Relaxed structures from a DFT study of interstitial Co in PbZrO3 (Pbam)

They can include metastable forms and reference structures, such as a clean host or a free molecule. Learned potentials proposed many of the starting structures, and made any amorphous part.

A periodic cell (CoO48Pb16Zr16, charge -3), relaxed in r2SCAN:
81
Lattice="-5.9157 0 8.2202 5.9157 0 8.2202 0 11.8259 0" pbc="T T T"
O 0.16 2.77 1.946
O -0.22 9.03 1.872
Zr 1.389 4.461 2.071
Zr -1.478 7.426 2.062
O -0.097 5.873 2.244
O 0 0.05 2.484
Pb 1.276 1.441 3.887
Pb -1.703 4.481 3.919
O -1.675 1.764 4.121
O 1.641 4.102 4.124
O -1.624 7.747 4.131
O 1.35 9.954 4.112
Pb -1.25 10.407 4.051
Pb 1.803 7.391 4.218
O 0.003 0.022 5.813
O 3.011 5.854 5.794
O -2.996 5.968 5.903
O 0.097 6.034 6.015
O -2.919 11.756 6.01
Zr 1.497 10.34 6.136
O 3.032 11.71 6.07
Zr -1.48 1.464 6.233
Zr 1.396 4.446 6.178
Zr -1.435 7.386 6.158
Zr -4.38 10.357 6.2
O 2.709 8.652 6.321
O -0.032 3.006 6.385
O 3.034 3.027 6.504
O -3.112 8.782 6.495
O -0.179 8.991 6.475
O -2.905 3.033 6.559
Pb 1.579 1.388 7.933
Pb 4.241 4.434 8.112
O -1.466 1.144 8.224
Pb -1.748 4.276 8.247
O -4.273 4.841 8.246
O 1.736 4.765 8.242
O -1.755 7.064 8.246
O 4.158 7.103 8.221
Pb -4.114 7.44 8.207
O 1.275 10.558 8.214
O -4.765 10.677 8.237
O 4.562 1.144 8.264
Pb -4.682 1.579 8.336
Pb 1.667 7.501 8.297
Pb -1.191 10.276 8.301
Pb 4.589 10.418 8.304
O -3 3.015 9.886
O -3.111 8.769 10.013
O -0.132 8.95 10.042
O -0.194 3.056 10.135
O 3.49 3.454 10.119
O 2.707 8.669 10.075
Zr 4.165 1.445 10.292
Zr -1.605 1.477 10.285
Co 0.957 1.494 10.273
Zr 1.483 4.262 10.255
Zr -1.377 7.346 10.29
Zr -4.42 10.328 10.282
Zr 1.539 10.52 10.306
O 3.464 11.267 10.323
O -3.153 0.075 10.496
O 0.057 5.93 10.512
O -0.196 11.727 10.479
O -2.935 5.854 10.629
O 2.921 5.964 10.71
Pb 1.717 7.303 12.204
O -1.72 1.832 12.35
Pb -1.758 4.475 12.311
O -1.669 7.733 12.326
O 1.338 10.109 12.331
O 1.69 4.139 12.364
Pb -1.133 10.336 12.447
Pb 1.655 1.578 12.607
O -0.043 11.818 14.083
O -0.008 5.928 14.186
Zr -1.485 1.479 14.327
Zr 1.445 4.469 14.402
Zr -1.416 7.39 14.399
O -0.169 8.989 14.475
O 0.012 2.953 14.721

A periodic cell (CoO96Pb32Zr32, charge -3), relaxed in r2SCAN:
161
Lattice="0 11.8259 -8.2202 0 -11.8259 -8.2202 -11.8314 0 -8.2202" pbc="T T T"
Zr -10.287 -1.274 -22.601
Co -10.903 1.492 -22.622
O -10.5 -1.716 -20.561
O -10.165 4.111 -20.525
Pb -10.163 1.595 -20.315
O -5.869 0.076 -18.889
O -11.829 5.936 -18.705
O -11.804 -5.854 -18.643
Zr -10.44 -7.377 -18.512
Zr -10.298 -1.461 -18.476
O -8.784 -0.104 -18.517
Zr -7.406 1.478 -18.453
Zr -10.401 4.476 -18.473
O -11.787 -8.894 -18.3
O -9.121 -3.126 -18.25
O -6.124 -2.821 -18.212
O -5.841 2.907 -18.219
O -11.802 2.955 -18.148
O -8.756 3.047 -18.1
Pb -7.585 -7.377 -16.529
O -7.728 -4.811 -16.451
Pb -7.178 -1.501 -16.465
O -4.744 -1.107 -16.46
O -1.493 1.165 -16.482
Pb -10.652 1.559 -16.473
O -10.056 -7.09 -16.442
Pb -10.114 -4.462 -16.417
O -10.705 -1.137 -16.446
O -7.11 1.094 -16.425
Pb -4.644 1.539 -16.398
Pb -7.685 4.377 -16.432
O -10.096 4.846 -16.427
O -7.691 7.118 -16.437
Pb -10.141 7.562 -16.395
O -2.993 3.047 -14.786
O -9.057 -3.058 -14.695
O -3.125 -3.032 -14.668
O -6.103 -2.851 -14.665
O -11.676 2.838 -14.657
O -8.745 3.085 -14.696
O -5.811 2.845 -14.65
O -9.144 8.669 -14.57
O -8.342 -8.382 -14.541
Zr -7.635 -10.377 -14.399
Zr -10.351 -7.578 -14.415
Zr -4.516 -7.369 -14.406
Zr -7.385 -4.419 -14.383
Zr -10.334 -1.481 -14.393
Zr -4.442 -1.485 -14.394
Zr -7.491 1.46 -14.386
Zr -1.635 1.496 -14.397
Zr -10.438 4.467 -14.393
Zr -4.539 4.452 -14.393
Zr -7.371 7.404 -14.403
O -8.961 0.032 -14.255
O -8.357 11.292 -14.343
O -6.016 -5.966 -14.232
O -11.789 -5.912 -14.205
O -0.218 -0.095 -14.213
O -3.19 0.098 -14.198
O -5.931 5.959 -14.211
O -2.998 -5.884 -14.032
O -8.94 -5.847 -13.978
O -6.007 -0.025 -13.993
O -8.871 5.895 -13.99
O -2.937 5.859 -14.029
Pb -4.712 -10.4 -12.463
Pb -7.623 -7.321 -12.513
Pb -10.13 -4.602 -12.372
O -10.52 -1.844 -12.361
Pb -4.623 1.39 -12.424
Pb -10.717 1.472 -12.369
O -7.343 1.856 -12.355
Pb -1.744 4.443 -12.392
Pb -4.101 7.418 -12.355
Pb -10.047 7.477 -12.426
Pb -7.13 10.379 -12.44
O -7.501 -10.071 -12.333
O -4.307 -7.694 -12.34
Pb -1.838 -7.387 -12.337
Pb -4.143 -4.44 -12.278
O -7.55 -4.074 -12.348
O -1.661 -4.047 -12.332
O -4.597 -1.827 -12.335
Pb -7.112 -1.481 -12.263
Pb -1.153 -1.434 -12.266
O -1.712 1.834 -12.323
O -10.218 4.069 -12.345
O -4.286 4.05 -12.345
Pb -7.742 4.492 -12.341
O -7.582 7.77 -12.331
O -4.586 9.968 -12.339
O -2.958 -5.907 -10.654
O -5.915 0.024 -10.668
O -8.863 5.886 -10.671
O -8.896 -5.892 -10.638
O -0.059 -0.013 -10.59
O -2.941 5.873 -10.634
O -8.823 -0.065 -10.477
O -5.913 5.946 -10.451
O -5.886 -5.833 -10.442
O -2.986 -0.019 -10.416
Zr -7.42 1.483 -10.353
Zr -1.565 -10.354 -10.267
Zr -4.537 -7.369 -10.28
Zr -7.373 -4.432 -10.29
Zr -1.43 -4.449 -10.283
Zr -10.309 -1.502 -10.341
Zr -4.423 -1.477 -10.265
Zr -1.559 1.474 -10.315
Zr -4.498 4.441 -10.308
Zr -7.363 7.398 -10.296
Zr -1.434 7.386 -10.283
Zr -4.413 10.382 -10.299
O -3.18 -3.107 -10.056
O -6.125 -2.806 -10.129
O -0.223 -2.797 -10.076
O -3.191 8.71 -10.074
O -0.22 9.024 -10.079
O -2.869 -8.747 -10.045
O -9.066 -3.072 -10.036
O -5.8 2.857 -10.001
O -8.759 3.042 -10.041
O -2.873 3.045 -9.919
Pb -10.281 1.404 -8.526
Pb -1.236 -1.51 -8.259
O -10.585 -1.249 -8.252
Pb -1.762 4.359 -8.271
Pb -1.765 -7.528 -8.219
O -4.215 -6.97 -8.237
O -1.793 -4.749 -8.228
Pb -4.182 -4.405 -8.227
Pb -7.242 -1.486 -8.16
O -4.764 -1.161 -8.209
O -1.238 1.105 -8.211
O -7.219 1.156 -8.213
Pb -4.763 1.541 -8.178
O -4.222 4.803 -8.229
O -1.773 7.092 -8.232
Pb -4.181 7.46 -8.249
Pb -1.177 10.346 -8.141
O -3.179 -3.119 -6.372
O -0.199 -2.838 -6.434
O -5.725 2.784 -6.351
O -2.806 3.095 -6.439
O -0.154 8.984 -6.404
O -0.206 -8.767 -6.329
O -6.159 -2.767 -6.349
Zr -1.385 -4.494 -6.177
Zr -4.4 -1.481 -6.171
Zr -1.558 1.468 -6.181
Zr -1.439 7.416 -6.167
O -2.997 0.019 -5.96
O -0.013 5.941 -5.988
O -0.047 -0.002 -5.777
O -5.861 0.077 -5.763
O -1.652 -4.103 -4.125
Pb -1.226 -1.452 -4.087
O -1.367 1.876 -4.14
O -0.032 0.008 -2.463
O -2.945 -0.047 -2.344

A periodic cell (CoO48Pb16Zr16, atomic moments summing to 1.1 μB), relaxed in r2SCAN with forces of up to 0.16 eV/Å left:
81
Lattice="-5.9157 0 8.2202 5.9157 0 8.2202 0 11.8259 0" pbc="T T T"
O 0.095 2.922 1.828
O -0.215 9.029 1.836
Zr -1.411 7.378 2.045
Zr -1.459 1.47 2.051
Zr 1.423 4.442 2.052
O 0.067 5.984 2.204
O 0.02 11.812 2.312
Pb 1.809 7.399 4.043
O -1.386 1.802 4.115
O 1.629 4.127 4.133
Pb -1.788 4.431 4.066
O -1.618 7.768 4.099
O 1.308 9.991 4.098
Pb -1.126 10.353 4.092
Pb 1.36 1.6 4.55
O -2.892 5.859 5.775
O 3.013 5.885 5.797
O -0.006 11.812 5.848
O 0.038 5.973 6.047
O 2.978 11.779 5.986
Zr -1.527 1.451 6.135
Zr -1.43 7.388 6.147
Zr -4.386 10.29 6.12
O -2.94 11.78 6.072
Zr 4.378 1.458 6.153
Zr 1.42 4.51 6.187
Zr 1.53 10.325 6.156
O 0.108 2.911 6.444
O 3.079 3.045 6.409
O -3.171 8.68 6.358
O 2.748 8.701 6.385
O -0.209 9.025 6.381
O -2.85 3.027 6.453
Pb -4.604 1.369 7.737
O -1.18 1.136 8.215
O 4.707 1.147 8.181
Pb 4.195 4.307 8.215
Pb -1.778 4.376 8.163
O -4.143 4.828 8.209
O 1.791 4.811 8.226
O -1.788 7.071 8.213
O 4.15 7.086 8.213
Pb -4.183 7.427 8.234
Pb 1.749 7.443 8.221
Pb -1.211 10.326 8.195
Pb 4.71 10.344 8.232
O -4.72 10.574 8.181
O 1.19 10.649 8.208
Pb 1.208 1.547 8.263
O 0.153 2.864 10.026
O -2.855 3.046 10.034
O 3.113 3.056 9.998
O -3.192 8.669 10.083
O 2.746 8.704 10.055
O -0.228 9.051 10.069
Co -4.284 1.466 10.257
Zr -1.537 1.466 10.266
Zr 1.439 4.454 10.269
Zr -1.41 7.378 10.255
Zr -4.397 10.35 10.256
Zr 1.556 10.372 10.252
O 0.065 5.969 10.432
O -2.903 11.75 10.366
O 2.994 11.805 10.387
O 0.053 0.044 10.606
O -2.9 5.876 10.652
O 3.007 5.884 10.651
Pb 1.156 1.459 12.254
O -1.337 1.814 12.315
O 1.659 4.077 12.318
Pb 1.814 7.372 12.28
O -1.63 7.765 12.317
O 1.319 9.995 12.301
Pb -1.153 10.288 12.281
Pb -1.795 4.487 12.351
O 0.063 0.062 14.034
O 0.062 5.997 14.197
Zr 1.415 4.482 14.363
Zr -1.425 7.394 14.38
O -0.236 9.062 14.543
O 0.067 2.954 14.56

A periodic cell (CoO48Pb16Zr16, atomic moments summing to 1.1 μB), relaxed in r2SCAN with forces of up to 0.11 eV/Å left:
81
Lattice="-5.9157 0 8.2202 5.9157 0 8.2202 0 11.8259 0" pbc="T T T"
O -0.176 9.001 1.788
O 0.167 2.86 1.985
Zr -1.422 7.39 2.047
Zr 1.429 4.497 2.095
O 0 5.935 2.227
O -0.008 11.815 2.416
Pb 1.139 1.485 4.045
Pb -1.8 4.423 4.044
O -1.363 1.829 4.104
O 1.659 4.075 4.131
O -1.66 7.753 4.085
O 1.362 9.999 4.112
Pb 1.799 7.407 4.172
Pb -1.142 10.343 4.172
O 0.008 0.014 5.8
O -2.956 5.913 5.772
O 2.962 5.909 5.818
O 0 5.895 5.989
O -2.955 11.824 6.031
Zr -1.523 1.48 6.148
Zr -1.431 7.332 6.121
Zr -4.393 10.35 6.148
O 2.962 11.823 6.064
Zr 4.376 1.457 6.166
Zr 1.42 4.439 6.169
O -0.17 8.971 6.23
Zr 1.539 10.373 6.165
O 0.174 2.828 6.428
O -2.786 3.102 6.389
O 3.131 3.084 6.42
O -3.137 8.723 6.388
O 2.773 8.734 6.413
Co -2.959 0.001 8.217
O -1.266 1.234 8.219
O 4.734 1.215 8.219
Pb 1.205 1.495 8.215
Pb -4.721 1.876 8.215
Pb -1.757 4.339 8.214
Pb 4.148 4.381 8.215
O -4.184 4.726 8.217
O 1.781 4.788 8.218
O 4.133 7.042 8.218
O -1.733 7.105 8.219
Pb 1.766 7.448 8.223
Pb -4.16 7.49 8.221
Pb -1.197 9.952 8.221
Pb 4.709 10.337 8.222
O -4.652 10.595 8.217
O 1.181 10.613 8.216
O 0.179 2.822 10.012
O -2.782 3.105 10.045
O 3.14 3.093 10.021
O -3.132 8.726 10.047
O 2.783 8.744 10.016
O -0.161 8.962 10.202
Zr -1.524 1.479 10.288
Zr 4.377 1.456 10.27
Zr 1.421 4.44 10.266
Zr -1.431 7.332 10.316
Zr -4.394 10.349 10.288
Zr 1.539 10.372 10.27
O -2.961 0.003 10.404
O 2.954 0.005 10.37
O -0.009 5.885 10.45
O 0.006 0.013 10.636
O 2.953 5.918 10.617
O -2.959 5.914 10.664
O -1.363 1.828 12.333
O 1.659 4.076 12.304
Pb 1.797 7.404 12.272
O 1.362 10.001 12.323
Pb -1.14 10.344 12.27
Pb 1.14 1.484 12.386
Pb -1.798 4.426 12.385
O -1.661 7.752 12.352
O -0.006 11.818 14.018
O 0.009 5.945 14.206
Zr 1.429 4.497 14.34
Zr -1.421 7.389 14.391
O 0.159 2.868 14.454
O -0.182 9.008 14.643

A periodic cell (CoO48Pb16Zr16, charge +4, atomic moments summing to 1 μB), relaxed in r2SCAN with forces of up to 0.23 eV/Å left:
81
Lattice="-5.9157 0 8.2202 5.9157 0 8.2202 0 11.8259 0" pbc="T T T"
O -0.177 9.01 1.659
O 0.173 2.842 1.856
Zr -1.442 7.385 2.038
Zr 1.427 4.512 2.105
Zr 1.395 10.29 2.079
O 0.01 5.969 2.243
O -0.01 0.015 2.439
Pb 1.154 1.477 4.014
Pb -1.814 4.413 4.038
O -1.341 1.861 4.094
O 1.599 4.086 4.134
Pb 1.742 7.38 4.121
O -1.615 7.811 4.079
O 1.303 10.007 4.127
Pb -1.202 10.353 4.243
O 0.005 0.069 5.762
O -2.997 5.961 5.837
O 2.906 5.984 5.793
O -0.01 5.929 5.987
Zr -1.443 1.572 6.133
Zr -1.462 7.328 6.081
O 2.891 0.071 6.182
Zr 4.354 1.456 6.181
Zr 1.403 4.466 6.181
Zr 1.524 10.402 6.168
O -0.239 9.069 6.311
O -2.964 0.018 6.381
O -2.773 3.121 6.38
O 3.165 3.149 6.373
O -3.113 8.805 6.398
O 0.144 2.853 6.543
O 2.845 8.857 6.493
O -1.41 1.133 8.222
O 4.78 1.255 8.224
Pb 1.296 1.489 8.248
Pb -4.814 1.916 8.243
Pb -1.797 4.321 8.225
Pb 4.157 4.423 8.233
O -4.266 4.611 8.218
O 1.79 4.822 8.22
O 4.112 7.025 8.219
O -1.603 7.401 8.221
Pb 1.743 7.405 8.207
Pb -4.18 7.536 8.215
Pb -1.192 9.82 8.193
Pb 4.476 10.263 8.19
O 1.038 10.623 8.215
O -4.48 10.72 8.217
Co -2.933 11.815 8.219
O 0.089 2.901 9.88
O -2.826 3.076 10.027
O 3.091 3.078 10.03
O 2.764 8.777 9.996
O -3.169 8.756 10.071
O -0.288 9.109 10.123
O -2.94 11.816 10.057
O 2.941 0.006 10.263
Zr 4.346 1.453 10.271
Zr -1.45 1.58 10.319
Zr 1.411 4.457 10.261
Zr -1.453 7.328 10.345
Zr 1.514 10.398 10.261
O 0.07 6.005 10.455
O -2.959 5.937 10.602
O 2.956 5.927 10.645
O 0.038 0.103 10.656
Pb 1.747 7.38 12.223
Pb -1.213 10.356 12.158
O 1.601 4.074 12.31
O 1.282 10.009 12.306
O -1.329 1.855 12.354
O -1.612 7.826 12.354
Pb 1.157 1.474 12.466
Pb -1.802 4.422 12.487
O -0.046 11.805 14.02
O -0.075 5.889 14.194
Zr 1.418 4.516 14.347
Zr 1.4 10.284 14.349
Zr -1.451 7.392 14.392
O 0.221 2.799 14.578
O -0.124 8.964 14.802

A periodic cell (CoO48Pb16Zr16, charge +2, atomic moments summing to 1 μB), relaxed in r2SCAN with forces of up to 0.22 eV/Å left:
81
Lattice="-5.9157 0 8.2202 5.9157 0 8.2202 0 11.8259 0" pbc="T T T"
O 0.127 2.905 1.894
O -0.26 9.081 1.947
Zr 1.43 4.492 2.083
Zr -1.418 7.384 2.051
O 0.042 5.971 2.233
O 0.114 0.129 2.288
Pb -1.783 4.464 4.041
O -1.287 1.789 4.129
O 1.668 4.077 4.125
O -1.636 7.758 4.13
O 1.302 10.034 4.131
Pb 1.15 1.484 4.155
Pb 1.786 7.353 4.206
Pb -1.132 10.185 4.173
O -2.847 5.814 5.832
O 3.025 5.894 5.779
O 0.084 0.057 5.894
O 0.122 6.009 6.016
O -2.999 0.044 6.104
O 3.083 11.74 6.079
Co -4.31 1.496 6.218
Zr -1.469 1.456 6.173
Zr 4.426 1.464 6.168
Zr 1.447 4.456 6.171
Zr -1.404 7.354 6.186
Zr -4.406 10.311 6.192
Zr 1.57 10.367 6.185
O -0.236 9.056 6.339
O -2.954 2.91 6.397
O 0.138 2.889 6.413
O 3.167 3.084 6.4
O -3.169 8.692 6.358
O 2.717 8.67 6.356
O -1.159 1.158 8.233
Pb 1.198 1.503 8.177
Pb 4.186 4.333 8.24
O -4.127 4.83 8.228
O 1.822 4.794 8.216
O -1.786 7.06 8.226
O 4.152 7.112 8.228
Pb -4.167 7.415 8.221
Pb 1.739 7.433 8.216
Pb -1.203 10.308 8.238
Pb 4.676 10.36 8.239
O -4.757 10.536 8.249
O 1.202 10.61 8.23
O 4.682 1.185 8.262
Pb -1.804 4.392 8.254
Pb -4.719 1.346 8.77
O -2.843 3.031 9.99
O 0.207 2.825 10.087
O 3.112 3.082 10.091
O -3.157 8.691 10.067
O 2.731 8.691 10.114
O -0.242 9.053 10.096
Zr -1.579 1.435 10.277
Zr 4.33 1.458 10.312
Zr 1.432 4.522 10.264
Zr -1.44 7.369 10.293
Zr -4.394 10.262 10.304
Zr 1.521 10.323 10.283
O -2.993 11.807 10.317
O 0.041 5.972 10.375
O 2.902 0.019 10.46
O 0.014 0.018 10.564
O 3.014 5.896 10.639
O -2.893 5.862 10.659
Pb 1.167 1.574 11.855
O -1.342 1.774 12.313
O 1.637 4.157 12.31
Pb 1.821 7.431 12.322
O -1.602 7.788 12.338
Pb -1.157 10.236 12.3
Pb -1.785 4.422 12.373
O 1.282 9.991 12.35
O 0.203 0.175 14.173
O 0.047 5.979 14.269
Zr 1.43 4.503 14.364
Zr -1.422 7.391 14.396
O 0.212 2.84 14.574
O -0.283 9.128 14.554

A periodic cell (CoO48Pb16Zr16, charge +4, net moment 1 μB), relaxed in HSE06 with forces of up to 0.26 eV/Å left:
81
Lattice="-5.9157 0 8.2202 5.9157 0 8.2202 0 11.8259 0" pbc="T T T"
O 0.264 2.817 1.876
O -0.253 9.139 1.868
Zr 1.469 4.549 2.087
O 0.07 5.981 2.134
Zr -1.398 7.368 2.051
O 0.226 0.247 2.198
O -1.373 1.754 4.14
O 1.63 4.219 4.129
Pb 1.891 7.408 4.104
O -1.555 7.786 4.102
O 1.257 10.086 4.076
Pb -1.144 10.179 4.123
Pb -1.792 4.357 4.155
Pb 1.111 1.516 4.615
O -2.998 5.99 5.811
O 2.941 5.976 5.83
O -0.082 0.002 5.907
O 2.768 0.142 6.008
Zr 4.269 1.437 6.101
O -0.092 5.836 6.139
Zr -1.421 7.38 6.14
Zr -1.611 1.468 6.211
Zr -4.444 4.503 6.184
Zr 1.428 4.525 6.169
Zr 1.519 10.313 6.155
O -3.226 0.221 6.291
O 0.276 2.772 6.331
O -2.658 3.217 6.348
O 3.22 3.17 6.292
O 2.834 8.794 6.34
O -3.033 8.832 6.409
O -0.162 9.006 6.35
Pb -4.894 1.099 7.648
Pb -1.719 4.467 8.146
O 4.696 1.249 8.172
O -1.154 1.263 8.22
Pb 1.195 1.494 8.244
Pb 4.178 4.334 8.218
O 1.839 4.729 8.227
O -4.065 4.834 8.224
O -1.761 7.074 8.222
O 4.172 7.15 8.218
Pb -4.099 7.398 8.206
Pb 1.806 7.447 8.224
Pb 4.648 10.243 8.183
Pb -1.154 10.283 8.209
O 1.22 10.607 8.207
O -4.778 10.676 8.193
O -3.029 2.824 10.066
O 0.162 2.883 10.095
O 3.192 3.098 10.084
O 2.75 8.71 10.082
O -3.127 8.765 10.093
O -0.212 9.046 10.128
Co -4.361 1.533 10.157
Zr 1.588 10.382 10.247
O -3.088 0.171 10.269
Zr -1.399 1.484 10.269
Zr 4.382 1.465 10.297
Zr 1.471 4.454 10.277
Zr -1.362 7.34 10.26
Zr -4.413 10.297 10.259
O 3.073 11.763 10.332
O 0.142 6.004 10.413
O 0 0 10.502
O -2.867 5.873 10.612
O 3.01 5.939 10.646
Pb 1.805 7.306 12.176
Pb -1.102 10.18 12.166
Pb 1.146 1.574 12.343
O -1.263 1.795 12.33
O 1.668 4.099 12.341
O -1.598 7.735 12.319
O 1.304 10.11 12.314
Pb -1.785 4.463 12.478
O -0.027 0.029 14.218
O -0.074 5.809 14.245
Zr 1.505 10.221 14.328
Zr -1.393 7.362 14.389
O 0.355 2.715 14.561
O -0.121 8.966 14.581

A periodic cell (CoO48Pb16Zr16, charge +2, net moment 1 μB), relaxed in HSE06:
81
Lattice="-5.9157 0 8.2202 5.9157 0 8.2202 0 11.8259 0" pbc="T T T"
O 0.205 2.846 1.908
O -0.263 9.109 1.902
Zr -1.405 7.383 2.042
Zr 1.418 4.504 2.074
O 0.189 0.166 2.218
O 0.041 5.969 2.159
O -1.337 1.734 4.138
O 1.638 4.207 4.127
Pb -1.83 4.406 4.062
Pb 1.854 7.445 4.121
O -1.597 7.768 4.102
O 1.28 10.019 4.093
Pb -1.124 10.215 4.14
Pb 1.124 1.578 4.614
O -2.893 5.864 5.807
O 3.014 5.899 5.826
O 0.021 0.029 5.917
O 2.9 0.016 6.004
Zr 4.31 1.448 6.122
O 0.034 5.969 6.079
Zr -1.43 7.363 6.148
Zr -4.382 10.264 6.136
O -2.999 11.808 6.131
Zr -1.606 1.424 6.17
Zr 1.422 4.533 6.172
Zr 1.534 10.326 6.157
O 0.209 2.827 6.328
O 3.104 3.075 6.318
O 2.739 8.698 6.304
O -0.239 9.05 6.325
O -2.843 3.032 6.421
O -3.147 8.697 6.351
Pb -4.758 1.379 7.646
O -1.167 1.215 8.21
O 4.666 1.263 8.175
Pb 4.148 4.279 8.201
Pb -1.85 4.356 8.177
O 1.814 4.746 8.223
O -4.133 4.795 8.21
O -1.775 7.106 8.213
O 4.161 7.168 8.213
Pb -4.129 7.443 8.227
Pb 1.785 7.463 8.231
Pb -1.159 10.277 8.212
Pb 4.731 10.338 8.21
O -4.739 10.484 8.191
O 1.213 10.554 8.212
Pb 1.165 1.518 8.273
O -2.959 2.899 10.071
O 0.148 2.88 10.056
O 3.169 3.088 10.065
O -3.155 8.707 10.104
O 2.733 8.685 10.107
O -0.226 9.04 10.127
Co -4.329 1.498 10.225
O -3.012 0.063 10.322
Zr -1.478 1.449 10.268
Zr 4.423 1.458 10.278
Zr 1.435 4.46 10.269
Zr -1.392 7.34 10.251
Zr -4.394 10.32 10.25
Zr 1.588 10.378 10.258
O 3.069 11.755 10.348
O 0.113 5.995 10.406
O 0.083 0.059 10.502
O -2.854 5.825 10.58
O 3.018 5.906 10.639
Pb 1.827 7.364 12.222
Pb 1.11 1.492 12.277
O -1.278 1.746 12.309
O 1.668 4.116 12.312
O -1.627 7.734 12.311
Pb -1.103 10.148 12.25
O 1.3 10.075 12.308
Pb -1.844 4.454 12.393
O 0.115 0.136 14.204
O 0.038 5.969 14.222
Zr 1.415 4.502 14.352
Zr -1.405 7.376 14.393
O 0.133 2.903 14.512
O -0.252 9.073 14.477

A periodic cell (CoO48Pb16Zr16, charge +1, net moment 2 μB), relaxed in HSE06 with forces of up to 0.22 eV/Å left:
81
Lattice="-5.9157 0 8.2202 5.9157 0 8.2202 0 11.8259 0" pbc="T T T"
O 0.172 2.856 1.836
O -0.183 9.004 1.812
Zr 1.421 4.5 2.085
Zr -1.408 7.379 2.054
O -0.003 5.924 2.197
O -0.01 11.817 2.408
Pb 1.116 1.482 4.07
O -1.312 1.818 4.09
O 1.629 4.101 4.115
Pb -1.834 4.419 4.058
O -1.631 7.728 4.1
O 1.31 10.011 4.125
Pb -1.117 10.346 4.146
Pb 1.832 7.41 4.159
O 0.009 0.012 5.808
O -2.954 5.911 5.82
O 2.962 5.91 5.816
O 0.003 5.906 6.018
O -2.955 11.824 6.05
O 2.961 11.822 6.048
Zr -1.525 1.486 6.134
Zr -1.423 7.329 6.131
Zr -4.392 10.343 6.135
Zr 4.358 1.454 6.161
Zr 1.407 4.449 6.162
Zr 1.556 10.374 6.162
O -2.768 3.098 6.335
O -3.157 8.724 6.331
O 0.181 2.825 6.404
O 3.128 3.077 6.383
O 2.777 8.741 6.377
O -0.174 8.974 6.378
Co -2.959 0.001 8.218
O 4.734 1.23 8.218
O -1.277 1.295 8.218
Pb 1.16 1.552 8.216
Pb -4.835 1.834 8.216
Pb -1.814 4.271 8.215
Pb 4.107 4.375 8.215
O -4.183 4.605 8.218
O 1.768 4.736 8.218
O 4.146 7.094 8.218
O -1.734 7.225 8.218
Pb 1.807 7.453 8.221
Pb -4.104 7.557 8.221
Pb -1.083 9.995 8.22
Pb 4.754 10.277 8.222
O -4.64 10.534 8.218
O 1.18 10.598 8.217
O 0.188 2.82 10.035
O -2.762 3.104 10.103
O 3.136 3.087 10.058
O -3.15 8.731 10.102
O 2.786 8.752 10.052
O -0.167 8.968 10.054
Zr -1.525 1.486 10.301
Zr 4.358 1.454 10.274
Zr 1.405 4.451 10.273
Zr -1.424 7.33 10.307
Zr -4.392 10.342 10.302
Zr 1.557 10.374 10.275
O -2.962 0.004 10.386
O 2.953 0.005 10.387
O -0.009 5.896 10.418
O 0.004 0.009 10.629
O -2.962 5.917 10.616
O 2.953 5.919 10.619
O -1.312 1.818 12.346
O 1.629 4.102 12.319
Pb 1.832 7.41 12.295
O -1.63 7.727 12.336
O 1.311 10.011 12.31
Pb -1.117 10.346 12.3
Pb 1.116 1.481 12.356
Pb -1.833 4.42 12.363
O -0.004 11.822 14.027
O 0.009 5.934 14.237
Zr 1.423 4.499 14.349
Zr -1.406 7.378 14.383
O 0.165 2.862 14.603
O -0.191 9.011 14.62

A periodic cell (CoO48Pb16Zr16, net moment 1 μB), relaxed in HSE06:
81
Lattice="-5.9157 0 8.2202 5.9157 0 8.2202 0 11.8259 0" pbc="T T T"
O 0.14 2.9 1.783
O -0.181 9.025 1.843
Zr 1.415 4.482 2.026
Zr -1.397 7.4 2.057
O 0.051 5.966 2.183
O 0.018 0.033 2.398
O -1.736 1.701 4.103
Pb 1.066 1.653 4.092
O 1.698 4.165 4.096
Pb -1.843 4.432 4.063
Pb 1.857 7.46 4.106
O -1.622 7.743 4.099
O 1.376 10.026 4.1
Pb -1.127 10.414 4.138
O 0.031 0.041 5.796
O -2.89 5.884 5.765
O 3.041 5.872 5.824
O 0.081 5.989 6.019
Zr -1.543 1.475 6.14
Zr -1.386 7.392 6.144
O 3.047 11.752 6.117
Zr 4.429 1.471 6.167
Zr 1.425 4.476 6.165
Zr -4.336 10.377 6.185
Zr 1.531 10.356 6.158
O -2.851 11.736 6.152
O -3.165 8.687 6.349
O 2.742 8.694 6.333
O -0.211 9.058 6.32
O 0.128 2.903 6.416
O 3.11 3.04 6.411
O -2.818 3.054 6.477
O -1.159 1.133 8.205
O 4.747 1.147 8.215
Pb -4.742 1.555 8.193
Pb 1.188 1.564 8.21
Pb -1.773 4.327 8.22
Pb 4.148 4.314 8.193
O -4.122 4.807 8.211
O 1.784 4.789 8.209
O -1.747 7.139 8.2
O 4.165 7.13 8.214
Pb -4.129 7.463 8.215
Pb 1.799 7.453 8.202
Pb -1.199 10.345 8.217
Pb 4.729 10.31 8.193
O -4.725 10.591 8.22
O 1.178 10.595 8.194
O 0.165 2.869 10.001
O -2.781 3.064 10.021
O 3.125 3.08 9.974
O 2.783 8.719 10.029
O -3.158 8.707 10.089
Zr -1.492 1.467 10.246
Zr -1.398 7.344 10.232
O -0.189 9.026 10.151
Zr 1.583 10.364 10.227
Zr 4.373 1.46 10.275
Zr 1.432 4.452 10.264
Zr -4.395 10.351 10.263
O -2.882 11.761 10.299
O 3.007 11.787 10.276
O 0.039 5.927 10.394
O 0.113 0.066 10.534
O -2.889 5.887 10.601
O 3.007 5.892 10.648
Co -2.822 0.066 12.318
Pb 1.194 1.356 12.284
O -1.328 1.716 12.319
O 1.675 4.098 12.32
Pb -1.848 4.458 12.289
O -1.6 7.698 12.322
Pb -0.952 10.022 12.303
O 1.428 10.106 12.319
Pb 1.882 7.382 12.363
O 0.143 0.092 14.122
O 0.083 5.963 14.241
Zr 1.439 4.443 14.37
Zr -1.392 7.333 14.401
O -0.201 9.033 14.505
O 0.139 2.901 14.662
